Calculated properties

formula & symmetry & system & functional & remark & result & experiment \\
\hline
SnMgAs2 & R3m & -3% uniaxial strain along [0001] & DFT (PBEsol) & doubtful & density of states within about 0.2 eV of the Fermi energy 0.064 states/eV per atom & - \\
Ni3Cu4Al5 & Cmm2 & - & EAM (force field) & - & volume per atom 14 Å³/atom & - \\
Sn2PtS6 & P-3m1 & - & PBE+D3(BJ) & - & formation energy per atom -0.5 eV per atom & - \\
Fe4Co4CO & Pmmm & - & DFT (PBEsol) & - & volume per atom 10 Å³/atom & - \\
MoWSTe3 & P3m1 & - & DFT (PBE) & doubtful: the gap is so narrow that the bands may be inverted & m_h* (harmonic average over directions) 1.155 m₀ & - \\
Al3B5N8 & P3m1 & - & r2SCAN meta-GGA & - & density of states within about 0.4 eV of the Fermi energy 0.165 states/eV per atom & - \\
Ti & Im-3m & - & SevenNet-l3i5 (machine-learned potential) & doubtful: the cell is unstable against strain in DFT & longitudinal wave velocity of the polycrystalline aggregate 4.929 km/s; shear sound speed (polycrystalline) 1.311 km/s; Debye temperature derived from elastic moduli 172.6 K & Ti (P63/mmc): longitudinal speed of sound 5.99 km/s (298 K), transverse speed of sound 3.19 km/s; Ti (α, A3, P63/mmc): Debye temperature 415 K \\
CdZn3Te4 & P3m1 & +1.2% biaxial strain in the (0001) plane & DFT-LDA & - & average electron effective mass 0.07 m₀ & - \\
NdLa & R-3m & -0.75% biaxial strain in the (0001) plane & DFT (PBE) & - & density of states within about 0.2 eV of the Fermi energy 2.689 states/eV per atom; mean carrier speed at the Fermi energy 2.057 10⁵ m/s; spin polarization near the Fermi level 50.22 %; largest on-site spin moment 3.292 μB; strain energy per atom 0.736 meV per atom; average in-plane stress (tensile positive) -0.401 GPa & - \\
HgPbI4 & R-3m & - & r2SCAN+rVV10 & - & volume per atom 39 Å³/atom & - \\
GeS & R3m & -1.5% biaxial strain in the (0001) plane & DFT-LDA & - & volume per atom 19 Å³/atom & unstrained GeS (Pnma): volume 20.48 Å³/atom (diffraction) \\
PtTiZr2Si4 & Pm & - & PET-MAD-S 1.6 (machine-learned potential) & - & volume per atom 17 Å³/atom & - \\